Calculated properties

* intermetallic Sc₂Al in P6₃/mmc: r²SCAN lattice constant c 6.169 Å; vs lab value: a = 4.888, c = 6.166 Å (Ni2In type, powder, X-ray diffraction)
* Nb5Si3 in I4/mcm: r²SCAN lattice constant c 11.881 Å; vs lab value: a = 10.026, c = 5.071 Å (β, W5Si3 type)
* LiSrAl3N4 in P-1: GGA-PBE lattice constant c 9.988 Å, cell angle α 83.64 degrees
* Tl6SI4 in P4/mnc: GGA-PBEsol lattice constant c 9.564 Å; vs lab value: a = 9.176, c = 9.588 Å (293 K, diffraction)
* Sr2CdGe2OS6 in P-421m: r²SCAN lattice constant c 6.242 Å; vs lab value: c = 6.198 Å (tetragonal)
* thorium oxytelluride (ThOTe) in P4/nmm: r²SCAN (remark: it relaxed far from the starting structure) lattice constant c 8.962 Å; vs lab value: a = 4.11, c = 7.52 Å
* hexagonal yttrium disilicide: r²SCAN lattice constant c 4.000 Å; vs lab value: a = 3.83, c = 4.14 Å (diffraction)